ordered AgCl₀.₅I₀.₂₅Br₀.₂₅ in C2 | GGA-PBEsol | calculated band gap Eg 1.04 eV
ordered Sn₂CdS₁.₅Te₁.₅ in P2/m, on the lattice of Sn4Ge2S3Te3 | B3PW91 (remark: doubtful) | calculated band gap Eg 0.41 eV
Ta₂CrSi₂C₅ in P3m1 | GGA-PBEsol (remark: doubtful) | calculated band gap Eg 0.00 eV
V₂Ta₂Mo₃ in C2/m, on the lattice of V2W2Mo3 | PBEsol+SOC | calculated band gap Eg 0.00 eV
Ga8P7As in Fmm2 | PBEsol+D3 | calculated band gap Eg 1.42 eV
Hg5Se4Te in P3m1, -0.5% uniaxial strain along [0001] | GGA-PBEsol | calculated band gap Eg 0.00 eV
MgMnTeO6 in P312 | DD-r2SCANH (remark: not the ground state) | calculated band gap Eg 4.34 eV
LaSc3As4Se4 in Pm | evGW0@r2SCAN | calculated band gap Eg 0.42 eV
Sn₅CdTe₆ in C2/m, +3% uniaxial strain along [010], other dimensions held | GGA-PBEsol | calculated band gap Eg 0.00 eV
CsCl-type scandium arsenide in Pm3̄m | r²SCAN | calculated band gap Eg 0.00 eV [experimental value: ScAs (Fm-3m): band gap 0 eV (metallic, no gap)]
Lu₂Mn₂O₃Se₂ in I4/mmm | HSE (remark: not the ground state; doubtful) | calculated band gap Eg 0.97 eV
Pt2Ni2Ge3Si in Pm | TPSS | calculated band gap Eg 0.00 eV
RbGaBiH in P3m1 | GGA-PBEsol | calculated band gap Eg 0.00 eV
Hf2CSe in P63/mmc, +2.4% biaxial strain in the (0001) plane, other dimensions held | rev-vdW-DF2 | calculated band gap Eg 0.00 eV
CdSr₂RhO₅ in Immm, -2.25% biaxial strain in the (001) plane | HSE | calculated band gap Eg 0.00 eV
HfSnO₄ in P4/nmm | TPSSh | calculated band gap Eg 2.20 eV
ScZn₄As₂ in P4₂/mnm | r²SCAN | calculated band gap Eg 0.00 eV
SrVO₃ in P2₁/m | HSE | calculated band gap Eg 2.47 eV
C₇H₄Cl₂O in P2₁, +3% biaxial strain in the (001) plane, other dimensions held | DFT-LDA | calculated band gap Eg 2.73 eV
AgPb₂As₃ in Cc | HSEsol | calculated band gap Eg 0.00 eV
Fe₄CoZn₅ in P4/mmm, on the lattice of Fe4CoAl5 | GGA-PBEsol | calculated band gap Eg 0.00 eV
hexagonal delafossite ScCuO₂, +3.6% shear strain between [1-100] and [11-20] | HSE | calculated band gap Eg 3.63 eV [experimental value: unstrained ScCuO2 (phase not stated): optical gap 3.3 eV]
Mg₅SnS₄Te₂ in P3m1 | TASK | calculated band gap Eg 1.93 eV
Mg2ZnO3 in P-3m1 | HSE | calculated band gap Eg 4.85 eV
Cs₂Mg₂KTlTe₄ in Cm, +3% shear strain between [100] and [010] | revPBE0 | calculated band gap Eg 3.11 eV
C5H5Br5 in P21/c, at 2 GPa | rVV10 | calculated band gap Eg 3.14 eV
YGe in F4̄3m | HSE | calculated band gap Eg 0.00 eV [experimental value: YGe (Cmcm): band gap 0 eV (metallic, no gap)]
Ni₅AgIn₉ in P31m, +2% biaxial strain in the (0001) plane | WC | calculated band gap Eg 0.00 eV
Cs₂CdSe₂ in Ibam | GGA-PBEsol | calculated band gap Eg 1.96 eV
BaZrS₄ in C2/c | GLLB-SC | calculated band gap Eg 3.24 eV
Ni₃Cu₇ in C2/m, +2% biaxial strain in the (010) plane | BEEF-vdW | calculated band gap Eg 0.00 eV
Ba3Bi2N7 in I4/mmm, on the lattice of Ba3Bi2O7 | mBEEF | calculated band gap Eg 0.00 eV